DFT (r2SCAN) gives the point defect Al_Ga (next to 3 Pd, 2 Pt and 6 Ti) in Ti2PtPdGa2 [P-6m2, #187] (1 in 12) a ΔE_sub of -0.17 eV. DFT (PBEsol) gives the point defect V_Na^0 (site 5 of 5) in Na4NiTeO6 [P-1, #2] (48-atom cell) a total magnetization of the cell of 7 Bohr magnetons and a largest local spin magnetic moment μ_spin of 1.529 Bohr magnetons. hybrid DFT (HSE06) predicts that Sr2ZnS3 [Pnma, #62] has a lattice parameter a of 8.494 Å, a cell length b of 4.075 Å and a lattice constant c of 16.44 Å. When Sr2ZnS3 (Pnma) is measured, a = 8.458, b = 4.069, c = 16.401 Å (powder, on the paper's own axes). hybrid DFT (HSE06) gives PdSnSe4 [P21/c] a theoretical E_gap of 0.00 eV. DFT (PBEsol) gives the point defect F_i^0 in ScAl2N3 [Cm, #8] (36-atom cell, from the pure elements) a formation enthalpy of -0.65 eV. MACE-MPA-0 (machine-learned potential) predicts that the point defect B_O in Zr3O [R-3c, #167] (1 in 8) has a ΔE_sub of 4.99 eV. hybrid DFT (HSE06) gives a (10-10) slab of K2AgVCl6 [P-3m1, #164] (5.9 Å film) a magnetization M of 0.20 μ_B/atom. DFT (r2SCAN) predicts that Cs3RbBa4As2Sb2 [I4mm, #107] has a mixing energy relative to Cs2Ba2AsSb and Rb2Ba2AsSb in the P4mm structure of 0.383 meV atom⁻¹. hybrid DFT (HSE06) predicts that Zr substituting for Hf in HfTi4C2N3 [I4mm] (1 in 5) has a ΔE_sub of 0.09 eV. DFT (r2SCAN) predicts that a (100) slab of TaNbC2 [P4/nmm, #129] (7.9 Å film) has an avg. NN distance r_NN of 2.141 Å, a z_max − z_min of the slab's atomic positions of 6.343 Å and a minimum interatomic distance of 2.084 Å. r2SCAN+rVV10 gives the point defect V_Hf^0 in HfFeIn5 [Pmmm, #47] (28-atom cell) a near-Fermi-level density of states (DOS, window half-width ≈ 0.4 eV) of 0.392 states/eV per atom, a total magnetization of the cell of 0.000 Bohr magnetons and a largest local spin magnetic moment μ_spin of 2.578 Bohr magnetons. hybrid DFT (HSE06) predicts that a neutral C-on-N antisite (next to 5 Hf and 1 Zr) in Hf5ZrC3N3 [Amm2] (24-atom cell) has a near-Fermi-level density of states (DOS, window half-width ≈ 0.4 eV) of 0.165 states/eV per atom.